Compound, Space group, System, measured, Functional, V/N [Å3/atom]
tetragonal KLiAl2Te4, I-4, -, -, r²SCAN, 33.7
rhombohedral strontium nitride iodide, R-3m, -, "volume 26.69 Å³/atom (150 K, diffraction)", HSE06+D3, 25.5
Li2Hg3PbBi4, P4/mmm, -, -, GGA-PBEsol, 26.0
kesterite-type copper zinc germanium sulfide, -, -, -, r²SCAN, 18.5
hexagonal Sr2Pd2GeP, P-6m2, -, -, GGA-PBEsol, 22.6
monoclinic Sr2CoO3, C2/m, -, -, r²SCAN, 14.4
cubic TlBaInF6, F-43m, -, -, HSE, 17.5
monoclinic AgSb2Se3Cl, C2/m, -, -, r2SCAN+rVV10, 26.1
orthorhombic scandium oxychloride, Pmmn, -, -, rev-vdW-DF2, 18.6
tetragonal Ti2NbAu, P4_2/mmc, -, -, r2SCAN+rVV10, 16.8
Na2InAlTe4, I-4, -, -, r2SCAN+rVV10, 35.0
LiNiSb, F-43m, -, -, GGA-PBEsol, 16.5
rhombohedral Cs2Sn2O3, R-3m, -, Cs2Sn2O3 (Pnma): volume 26.63 Å³/atom (diffraction), r2SCAN+rVV10, 25.4
hexagonal CsZnSb, P6_3/mmc, -, -, optB86b-vdW, 35.9
monoclinic aluminium phosphate, P2_1, -, AlPO4 (P3121): volume 12.89 Å³/atom (diffraction), r²SCAN, 15.3
NaNbWO6, Cm, no spin, -, r²SCAN, 13.7